According to isotropic Eliashberg theory in r2SCAN, Ti2Pt9Sn (P4/mmm) has an isotropic Eliashberg Tc (r2SCAN) of 0.0 K. According to r²SCAN, a (0001) slab of TmBiO₃ (R3̄, No. 148) has a γ_surf of 0.21 J/m^2. According to HSE06, ordered Cd₀.₅Zn₀.₅S (P4̄m2, No. 115) has a computed bandgap energy of 2.54 eV. According to r²SCAN, Gd₃NiSb₃ (Imm2, No. 44) has an incompressibility of 71 GPa. According to r2SCAN+rVV10, YHf3S6 (C2/m) has a lowest plasma energy ħω_p over all polarisations of 2.70 eV, a median-to-maximum ratio of the plasma frequencies along the three principal axes of 0.97, a solar absorptance of a flat surface of 57 %, a visible light transmittance of a film 10 nm thick of 73 %, a negative of the ratio of the real to the imaginary part of the permittivity at 633 nm of 0.00 and a reflectance R at λ = 633 nm of 23 %. At the r²SCAN level, ScIn(BO₃)₂ (R3̄, No. 148) shows a magnetic moment of 0.00 μB per atom. According to r²SCAN, CuAlSi2As4 (I-4) has a crystal density of 4.40 g cm⁻³, an energy above the convex hull of competing phases of -7 meV/atom and a cohesive energy of the solid of 3.78 eV/atom. According to r²SCAN, NpNbO6 (P-1) (no spin) has an atomic volume of 15.5 Å3/atom. According to r²SCAN, Sc₃O₂S₂ (R3̄m, No. 166) has a lowest plasma energy ħω_p over all polarisations of 0.59 eV, a median-to-maximum ratio of the plasma frequencies along the three principal axes of 1, a solar absorptance of a flat surface of 70 %, a negative of the ratio of the real to the imaginary part of the permittivity at 1064 nm of 0.00, a reflectance R at λ = 1064 nm of 52 % and a polarization contrast in reflectance at 1064 nm of 35 points. According to linear response in r2SCAN, Ti₄VC₄ (C2/m, No. 12) (spin-orbit: if heavy) has an electron-phonon coupling strength of 0.24. At the r²SCAN level, the (100) surface of Pd3PtAl4 (I4/mmm) shows a γ_surf of 1.28 J/m^2. According to Boltzmann equation in r2SCAN+rVV10, Rb₂PtSe₂ (Immm, No. 71) (temperature: 300) has a lattice thermal conductivity (κxx + κyy + κzz)/3 at 300 K (r2SCAN, BTE) of 2.72 W/m-K, a 300 K lattice thermal conductivity (LTC) in the lowest-κ direction from r2SCAN Boltzmann transport calculations of 1.47 W/m-K, a κL anisotropy (max/min) at 300 K from the r²SCAN phonon BTE of 3.43, an average phonon linewidth-to-frequency ratio at 300 K from the Boltzmann transport equation with r2SCAN of 1.83 % and a r2SCAN BTE coherent share of κ_lat at 300 K of 2.57 %. At the PBEsol level, MnBe₃ (Pm3̄m, No. 221) shows a magnetic moment of 0.23 μB per atom. According to r²SCAN, Fe₂TaGa (Fm3̄m, No. 225) has a site magnetic moment (max.) of 1.99 μ_B, a magnetization of 0.00 T, an absolute value of the spin polarization at EF of 0.00 % and an energy of the lowest non-ferromagnetic order relative to the ferromagnetic state of -14 meV per magnetic atom. According to r2SCAN+U, TiGeVO₆ (P4̄2₁m, No. 113) has a magnetic moment of 0.00 μB per atom. According to r2SCAN+rVV10, ordered CuAlTe₁.₅Se₀.₅ (Fmm2, No. 42) has a crystal density of 5.23 g cm⁻³, an energy above the convex hull of competing phases of 22 meV/atom and a cohesive energy of the solid of 3.69 eV/atom. At the r²SCAN level, a (001) slab of Os₄Al₄Ge₃ (P4̄c2, No. 116) shows a γ_surf of 2.19 J/m^2. According to r²SCAN, a (101̄) slab of TiSn₉O₂₀ (C2/m, No. 12) has a γ_surf of 1.20 J/m^2. At the r²SCAN level, a (011̄2) slab of ordered PbHf₀.₅Ti₀.₅O₃ (R3m, No. 160) (remark: perhaps lowered by a distortion) shows a γ_surf of 0.97 J/m^2. At the strained cells' stresses (r2SCAN+rVV10) level, ZnGa₂SiSb₄ (I4̄2m, No. 121) (temperature: 600, bands: hse06, carriers: electrons, doping: 19) shows a longitudinal modulus used as AMSET input of 104 GPa. According to r²SCAN, MgPt₂O₄ (P4₂/mmc, No. 131) has a site magnetic moment (max.) of 0.14 μ_B, a magnetization of 0.10 T, an absolute value of the spin polarization at EF of 52 % and an energy of the lowest non-ferromagnetic order relative to the ferromagnetic state of 6 meV per magnetic atom. According to r2SCAN+rVV10, YInSnTe₃ (P3m1, No. 156) has a magnetic moment of 0.00 μB per atom. At the r2SCAN+U level, K₅Cu₃O₄ (P2₁, No. 4) shows a ΔHf of -1.17 eV/atom. At the r²SCAN level, LiVFeGe (F4̄3m, No. 216) shows a magnetic moment of 0.00 μB per atom. At the r²SCAN level, CeAl (Pm3̄m, No. 221) shows a site magnetic moment (max.) of 0.90 μ_B, a magnetization of 0.00 T, an absolute value of the spin polarization at EF of 0.00 % and an energy of the lowest non-ferromagnetic order relative to the ferromagnetic state of -16 meV per magnetic atom. Measurements on CeAl (Cmcm) find an ordered moment of 1.72 μB (polycrystal, for Ce, neutron scattering) and a saturation moment per atom of 0.8 μB (in a saturating field, 2 K, magnetisation at 140 kOe). At the r²SCAN level, Y₂PtIn₈ (P4/mmm, No. 123) shows a shear modulus of 30 GPa and a Young's modulus of 79 GPa. At the r²SCAN level, KH (P6₃/mmc, No. 194) shows a strongest IR peak position of 480 1/cm, an integrated molar absorption coefficient of the strongest IR line of 1807 km/mol per formula unit, a ΣI_IR/V (all modes) of 61.21 km/mol per Å³, a fraction of the total IR intensity in the strongest line of 66 % and a highest Γ-point phonon frequency without LO–TO splitting of 834 1/cm. At the r²SCAN level, hexagonal Ni₂Si shows a magnetic moment of 0.00 μB per atom. At the r2SCAN+rVV10 level, a (110) slab of CsAg (Fm3̄m, No. 225) shows a γ_surf of 0.20 J/m^2. According to PBEsol, with the gap widened to HSE06's, LiPN2 (I-42d) (carriers: holes) has an electronic dielectric constant with a scissor shift to the HSE06 band gap of 3.8 and a total (electronic + ionic) dielectric constant with the gap shifted to that of HSE06 of 8.7. At the r²SCAN level, TiVC₂ (R3̄m, No. 166) (spin-orbit: if heavy) shows a logarithmic average phonon frequency ω_log in r2SCAN, including any spin-orbit correction of 36.7 meV, a λL (clean limit) of 51 nm, an intrinsic coherence length ξ0 (r²SCAN, SOC-corrected where applicable) of 85 nm, a superconducting gap variation across the Fermi surface (r2SCAN, SOC-corrected where applicable) of 63 % and a λ⟨ω²⟩ (r2SCAN, with any SOC correction) of 1271 meV². According to PBEsol, perovskite LaNiO₃ (R3̄c, No. 167) has an incompressibility of 190 GPa. In experiments on it, the bulk modulus is 188 GPa (powder, room-temperature measurement).